Computed values

Calculations on the (31-2) surface plane of TiV5 (C2/m) with r2SCAN yield a surface energy γ of 2.5 J/m2.

With r2SCAN+rVV10, we obtain for CaPb3Se4 (Cmmm) a net spin moment of 0.0 μB per atom.

Calculations on K3Co2F7 (I4/mmm) with r2SCAN yield an E_form of -2.7 eV per atom.

Calculations on Cr(BF4)F (C2/c) with r2SCAN+U yield an E_form of -2.9 eV per atom.

Calculations on Cu2GaAlSe4 (I-4) with r2SCAN yield an E_form of -0.7 eV per atom.

In experiments on BeGeN2 (Pmc21), the band gap is 4.9 eV (powder, diffuse reflectance). Calculations on BeGeN2 (Pna2_1) with HSE06 yield a calculated bandgap energy of 5.0 eV.

Experiment gives OsGe2 (C2/m) a density of 11.1 g/cm³ (monoclinic, pycnometric). With r2SCAN, we obtain for osmium digermanide (C2/m) a density ρ of 11.83 g cm⁻³, a formation energy ΔE_cp relative to the most competing phases of -11 meV/atom, a cohesive energy per atom of 5.35 eV per atom and a Fermi-level density of states of 0.09 per eV per atom.

With r2SCAN+rVV10, we obtain for the (001) surface of α-RbN3 (I4/mcm) a surface energy γ of 0.4 J/m2.

Experimentally, Cr2WO6 (P42/mnm) has an ordered moment of 2.14 μB (for Cr, 4.2 K). With r2SCAN+U, we obtain for inverse trirutile Cr2WO6 (P42/mnm) a maximum on-site magnetic moment of 2.40 μB, a saturation magnetisation μ_0M_s of 0.00 T and a min(E_non-FM) − E_FM of -10 meV per magnetic atom.

Calculations on Ca2H3I (P-3m1) with diffusion Monte Carlo on cohesion (with LDA's fixed nodes, against r2SCAN+rVV10) yield a DMC correction to the cohesive energy of -0.15 eV per atom.

Calculations on the (110) surface plane of TiCu2P (I4_1/amd) with r2SCAN yield an E_vac − E_F of 4.4 eV.

With r2SCAN, we obtain for KFe2GeN (Cmcm) an E_form of 0.0 eV per atom.